First-principles data

Q: What does PBE+D3(BJ) give for WSnS4 (No. 187)?
A: The volume is 20 Å³ per atom.

Task: estimate the revPBE result for CsCl-type AuMg (+3.6% [001] uniaxial strain).
Answer: volume 19 Å³ per atom
As measured, unstrained AuMg (Pm-3m) has a volume of 17.31 Å³/atom (diffraction).

Task: estimate the PET-OMat-S (machine-learned potential) result for beta-MoB (Cmcm).
Answer: volume 10 Å³ per atom
Measurements on MoB (I41/amd) find a volume of 10.23 Å³/atom (diffraction).

Q: What does DFT-LDA give for ordered Si0.5Sn0.5 (No. 44) (+2.4% equibiaxial strain in (001))?
A: The volume is 26 Å³ per atom.

Task: estimate the PW91 result for B4 magnesia (P = 4.5 GPa).
Answer: volume 11 Å³ per atom
As measured, MgO (Fm-3m) at ambient pressure has a volume of 9.35 Å³/atom (300 K, diffraction).

Q: What does MACE-MPA-0 (machine-learned potential) give for Ga2AlPAs2 (No. 156) (-1.5% equibiaxial strain in (11-20))?
A: The volume is 22 Å³ per atom.

Task: estimate the TPSS result for WMo2Si6 (C222).
Answer: volume 13 Å³ per atom

Q: What does PBEsol+D4 give for strontium dicarbide-I?
A: The volume is 18 Å³ per atom.
When SrC2 (I4/mmm) is measured, the volume is 19.09 Å³/atom (diffraction).

Task: estimate the CHGNet 0.3.0 (machine-learned potential) result for AgSbSn2O6 (No. 146).
Answer: volume 15 Å³ per atom

Task: estimate the PET-OMAD-S (machine-learned potential) result for Au2PdIn3Sn6 (No. 8) (+1.5% equibiaxial strain in (100)).
Answer: volume 25 Å³ per atom

Task: estimate the DFT (PBEsol) result for ordered TiSn0.5Ge0.5O4 (No. 35).
Answer: volume 11 Å³ per atom

Task: estimate the DFT (PBE) result for TiCrC (No. 160).
Answer: volume 11 Å³ per atom

Q: What does r2SCAN meta-GGA give for FeB-type TiSi (Pnma) (-3.6% uniaxial strain along [010])?
A: The volume is 15 Å³ per atom.

Task: estimate the r²SCAN+rVV10 result for rhodium aluminide (No. 187).
Answer: volume 14 Å³ per atom

Task: estimate the MACE-MPA-0+D3(BJ) (machine-learned potential) result for K2Hg2BiSb (P-6m2) (at 2 GPa) (remark: doubtful: it relaxed to a cell whose proportions differ from the given one's by over 8%).
Answer: volume 30 Å³ per atom

Task: estimate the PET-OMAD-S (machine-learned potential) result for GeSi3C3Sn (P3m1) (+3% biaxial strain in the (0001) plane).
Answer: volume 15 Å³ per atom